Calculated properties

## Ge(111), slab thickness 13.3 Å, H-passivated
GGA-PBEsol results
theoretical band-gap energy: 0.2 eV

## tetragonal HfZrSiGeO$_{8}$ [#119]
GGA-PBEsol results
theoretical band-gap energy: 4.6 eV

## trigonal In$_{2}$CS [#156]
HSE06+D4 results
theoretical band-gap energy: 0.5 eV

## trigonal ordered AlAs$_{0.5}$Sb$_{0.5}$(11-20) [#156], 6.3 Å thick film
HSE06 hybrid DFT results
theoretical band-gap energy: 1.3 eV

## chalcopyrite CdSnP$_{2}$(110) [#122], 8.3 Å thick film
r2SCAN meta-GGA results
theoretical band-gap energy: 1.2 eV
observed: bulk CdSnP2 (chalcopyrite, I-42d): band gap = 1.17 eV

## tetragonal Cs$_{2}$Pb$_{2}$BrCl$_{5}$ [#139]
HSE06@PBE results
theoretical band-gap energy: 2.5 eV

## monoclinic ordered Hf$_{0.5}$Zr$_{0.5}$S$_{2}$ [#10], 2D form, 3-layer-thick film
PBE0+D3(BJ) results
theoretical band-gap energy: 2.5 eV

## tetragonal TlAgAl$_{2}$F$_{8}$ [#139]
GGA-PBEsol results
theoretical band-gap energy: 3.0 eV

## trigonal ordered In$_{0.5}$Ga$_{0.5}$Se [#156], 2D form, 3-layer-thick film
PBE0@PBE results
theoretical band-gap energy: 1.9 eV

## HfSn2GeO8 [P2/m]
HSE06@PBE results
theoretical band-gap energy: 3.3 eV

## monoclinic AlGaO$_{3}$
HSE06@PBE results
theoretical band-gap energy: 4.8 eV
observed: AlGaO3 (alloy, R-3c): band gap = 6.45 eV (film, XPS energy-loss onset)

## orthorhombic GaAl$_{5}$As$_{6}$ [#25]
LAK results
theoretical band-gap energy: 2.1 eV